Simulation summary

Calculations on SrCdS$_{2}$ (space group P6$_{3}$mc) with r²SCAN yield a volume of 27.1 Å³/atom. With r²SCAN, we obtain for MnFe$_{5}$B$_{3}$ (space group Cmcm) a volume of 9.4 Å³/atom. Calculations on AgAlTe2 (space group I-42d) with r²SCAN yield a volume of 30.7 Å³/atom. When it is measured, the volume is 29.31 Å³/atom (diffraction). With r²SCAN, we obtain for Ca$_{2}$C$_{2}$Te (space group C2/m) a volume of 22.4 Å³/atom.